{"formula": "cubic strontium tin oxide", "case": "(111) biaxial strain, ε = -1.5%", "measured": "unstrained SrSnO3 (perovskite, Pnma): optical gap 4.06 eV", "xc": "DFT (PBEsol)", "calculated band gap [eV]": 1.6}
{"formula": "monoclinic Cd6SnS3Se4", "sg": "Cm, No. 8", "case": "(001) biaxial strain, ε = +1%", "xc": "r2SCAN meta-GGA", "calculated band gap [eV]": 0.0}
{"formula": "tetragonal Ag3InAl2Se6", "sg": "I-42d, No. 122", "xc": "HSE06 hybrid DFT", "calculated band gap [eV]": 1.8}
{"formula": "monoclinic Cu2CdSiSe3Te", "sg": "Cm, No. 8", "xc": "HSE03", "calculated band gap [eV]": 1.2}
{"formula": "orthorhombic GaSBr", "sg": "Amm2, No. 38", "xc": "HSEsol", "calculated band gap [eV]": 3.3}
{"formula": "stannite Ag2ZnSiSe4", "xc": "HSE06 hybrid DFT", "calculated band gap [eV]": 1.4}
{"formula": "infinite-layer SrCuO2", "case": "uniaxial strain ε = +0.75% along [001]", "measured": "unstrained SrCuO2 (phase not stated): optical gap 1.8 eV (charge-transfer gap)", "xc": "HISS", "calculated band gap [eV]": 0.0}
{"formula": "trigonal BaLaO6I", "sg": "P312, No. 149", "xc": "PBEsol+D3(BJ)", "calculated band gap [eV]": 2.1}
{"formula": "trigonal Ba3Ga3Si2SbO14", "sg": "P321, No. 150", "xc": "r²SCAN0", "calculated band gap [eV]": 6.5}
{"formula": "orthorhombic Ti5Mg3", "sg": "Cmmm, No. 65", "xc": "HSE06 hybrid DFT", "calculated band gap [eV]": 0.0}
{"formula": "trigonal W3S2Se2Te2", "sg": "P3m1, No. 156", "case": "pressure: 0.5 GPa", "xc": "CAM-B3LYP", "calculated band gap [eV]": 3.4}
{"formula": "tetragonal Ti2NbCu6Al3", "sg": "P4/mmm, No. 123", "case": "(001) biaxial strain, ε = -1%", "xc": "HSE06 hybrid DFT", "calculated band gap [eV]": 0.0}
{"formula": "C10H6N4O4", "sg": "Fmmm", "case": "at 1.5 GPa", "xc": "rVV10", "calculated band gap [eV]": 1.7}
{"formula": "scheelite-type scandium orthovanadate", "sg": "I4_1/a, No. 88", "case": "uniaxial strain ε = -2.4% along [110]", "measured": "unstrained ScVO4 (I41/amd): optical gap 3.49 eV (77 K, lowest band of the luminescence excitation spectrum)", "xc": "HSE06 hybrid DFT", "calculated band gap [eV]": 3.9}
{"formula": "hexagonal NbMnGaC", "sg": "P-6m2, No. 187", "xc": "TM", "calculated band gap [eV]": 0.0}
{"formula": "Sc2TeS", "sg": "R3m", "xc": "mTASK", "calculated band gap [eV]": 0.0}
{"formula": "trigonal Pb5CdSe3Te3", "sg": "P3m1, No. 156", "xc": "HSE06 hybrid DFT", "calculated band gap [eV]": 1.0}
{"formula": "monoclinic MgSn5Se6", "sg": "C2/m, No. 12", "case": "[100]–[010] shear strain: +5.4%", "xc": "DFT (PBEsol)", "calculated band gap [eV]": 0.0}
{"formula": "tetragonal CeIrAl4Ga2", "sg": "P4/mmm, No. 123", "case": "cell parameters taken from CeIrAl4Si2", "xc": "rVV10", "calculated band gap [eV]": 0.0}
{"formula": "rhombohedral In5Ga2As7", "sg": "R3m, No. 160", "xc": "HSE06 hybrid DFT", "calculated band gap [eV]": 0.4}
{"formula": "orthorhombic Na2CoSe2", "sg": "Ibam, No. 72", "case": "uud state", "xc": "N12", "calculated band gap [eV]": 0.0}
{"formula": "tetragonal Ga4Fe4N", "sg": "I4/mmm, No. 139", "xc": "DFT (PBEsol)", "calculated band gap [eV]": 0.0}
{"formula": "monoclinic Au8AgSn2", "sg": "C2/m, No. 12", "xc": "OFR2", "calculated band gap [eV]": 0.0}
{"formula": "orthorhombic carbon ditelluride", "sg": "Pbcn, No. 60", "xc": "PBEsol+D3(BJ)", "calculated band gap [eV]": 1.0}